DFT results

Pb4SnS2Se3 [Cm] was studied in TM (remark: doubtful: the gap is so narrow that the bands may be inverted), where its electron effective mass equals 0.11 electron masses.
Within r²SCAN+rVV10, Pb substituting for Al (site 1 of 2) in Ga3Al2BAs6 [P1] (1 in 4) is found to have a substitution energy of 2.35 eV.
MnZn2N3 [Cmc21] was studied in HSE06 (remark: not the ground state), where its calculated band gap equals 0.72 eV.
Within vdW-DF-cx, a neutral Li interstitial in SrCoO2Br [Cmcm] (30-atom cell) is found to have a density of states within about 0.4 eV of the Fermi level of 0.502 states/eV per atom, a spin polarisation near the Fermi level of -97.11 %, a net spin moment of the cell of 10.99 μB and a largest spin moment on one atom of 1.548 μB.
Within PBEsol, AlGaMn [Amm2, orthorhombic] is found to have a density of states within about 0.4 eV of the Fermi level of 0.566 states/eV per atom, a spin polarisation near the Fermi level of 1.00 % and a largest spin moment on one atom of 1.370 μB.
CoPdCuSn [P3m1] was studied in SG4, where its density of states within about 0.4 eV of the Fermi level equals 1.095 states/eV per atom.
RuNb2(10-10) [P-3m1, trigonal] (11.7 Å thick film) was studied in HSE06, where its density of states within about 0.2 eV of the Fermi level equals 0.609 states/eV per atom.
Within LDA, BaSrPbS4 [P21/m] is found to have an electron effective mass of 0.39 electron masses.
PdPt6Ru [P4/mmm, tetragonal] was studied in r2SCAN, where its lattice constant a equals 3.910 Å and its lattice constant c equals 7.845 Å.
Ga3B15P17O [P31m, trigonal] was studied in r2SCAN, where its density of states within about 0.4 eV of the Fermi level equals 0.061 states/eV per atom.
Co4Ir3(11-20) [R-3m, rhombohedral] (6.6 Å thick film) was studied in SevenNet-l3i5 (machine-learned potential), where its surface energy equals 2.97 J/m².
Within OFR2, Si substituting for Pt in L12 TiPt3 [Pm-3m] (1 in 24) (remark: doubtful) is found to have a density of states within about 0.4 eV of the Fermi level of 0.918 states/eV per atom.
NiRh2Ge(110) [Fm-3m, cubic] (8.3 Å thick film) was studied in SOGGA, where its density of states within about 0.2 eV of the Fermi level equals 1.189 states/eV per atom, its spin polarisation near the Fermi level equals -45.74 % and its largest spin moment on one atom equals 0.685 μB.
Neutral aluminum on the carbon site (AlC) in NbAlCN [P3m1, trigonal] (36 atoms per supercell) was studied in r2SCAN, where its mean outward shift of the defect site's first shell of neighbours equals 0.401 Å and its largest shift of a host atom equals 0.571 Å.
Re2SSeTe2 [P-1] was studied in LDA, where its hole mass (harmonic mean over directions) equals 0.527 m_e.
PtIrGe2(010) [P2_1/m, monoclinic] (7.4 Å thick film) was studied in HISS (remark: doubtful: it includes the strain energy of another functional's geometry), where its surface energy equals 1.86 J/m².
As measured, ZrBaO3 (perovskite, Pm-3m) has a band gap of 5.0 eV (powder, optical spectroscopy). ZrBaO3 [I4/mcm, tetragonal] was studied in MVS, where its calculated widest gap near the Fermi level equals 3.985 eV and its calculated gap between filled and empty levels equals 3.985 eV.
Within PET-OMat-S (machine-learned potential), a neutral antimony vacancy (VSb) (next to 1 Hf, 2 Mo and 3 Sb) in MoHfSb4 [Cm, monoclinic] (48-atom supercell, elemental reference states) is found to have a formation energy of 1.59 eV.
MgCa5S6(010) [C2/m, monoclinic] (17.7 Å thick film) was studied in HSE06, where its calculated smallest direct gap equals 3.359 eV.
Cu5HfSc4(110) [P4/mmm, tetragonal] (9.0 Å thick film) was studied in r2SCAN, where its work function equals 3.68 eV.
Within HSE06, phosphorus incorporated on the sulfur sublattice (PS) (next to 1 Ca and 5 Sr) in CaSr3S4 [Cmmm, orthorhombic] (1-in-16 replacement) is found to have a lattice constant a of 8.484 Å, a lattice constant b of 11.94 Å, a lattice constant c of 4.198 Å, a mean distance from the doped site to its 6 nearest neighbours of 3.029 Å and a change in volume per atom of 0.676 %.
Molybdenum incorporated on the niobium sublattice (MoNb) in ZnNbSc2 [P4/mmm, tetragonal] (1-in-8 replacement) was studied in r²SCAN+SOC (remark: doubtful: the average over energy may be far from the value at the Fermi level itself, and can even change the other way), where its density of states within about 0.4 eV of the Fermi level equals 0.847 states/eV per atom.
In substituting for B in Ag2AlBS4 [I-4] (1 in 5) was studied in PBEsol, where its calculated widest gap near the Fermi level equals 1.780 eV and its calculated gap between filled and empty levels equals 1.780 eV.
A sheet of Ca2PbI6 [P-31m] (3 layers) was studied in HISS+SOC, where its ionization energy equals 7.06 eV.
Within PBEsol, cubic SnCa2(110) [Fm-3m, cubic] (10.6 Å thick film) is found to have an ionization energy of 3.52 eV.
Within r²SCAN+SOC, hafnium incorporated on the scandium sublattice (HfSc) (next to 10 Cu and 8 Ni) in Cu5Ni5Sc2 [Pmmm, orthorhombic] (1-in-4 replacement) is found to have a substitution energy of 0.39 eV.
Within HSE06, chlorine incorporated on the nitrogen sublattice (ClN) (site 3 of 3) in Y2C3N6 [C2/m, monoclinic] (Cl doping level: 4.17%) is found to have a lattice constant a of 14.39 Å, a lattice constant b of 3.871 Å, a lattice constant c of 5.167 Å, a mean distance from the doped site to its nearest neighbour of 2.666 Å and a change in volume per atom of 1.856 %.
Within PBEsol, InSn2Se4 [I-42d] is found to have a density of states within about 0.4 eV of the Fermi level of 0.288 states/eV per atom.
Within r2SCAN, lanthanum incorporated on the barium sublattice (LaBa) (next to 5 Ba and 4 Ga) in GaAuBa4 [P4/mmm, tetragonal] (1-in-16 replacement) is found to have a density of states within about 0.4 eV of the Fermi level of 0.926 states/eV per atom.
Within LDA, NiAs-type TiSe is found to have a density of states within about 0.4 eV of the Fermi level of 0.719 states/eV per atom.
Within PBEsol, NiNaO2(010) [P2_1/c, monoclinic] (6.0 Å thick film) is found to have a magnetic moment of 0.25 μB per atom.
BiSn2SbTe5(010) [Cm, monoclinic] (6.2 Å thick film) was studied in PBEsol, where its surface energy equals 0.18 J/m².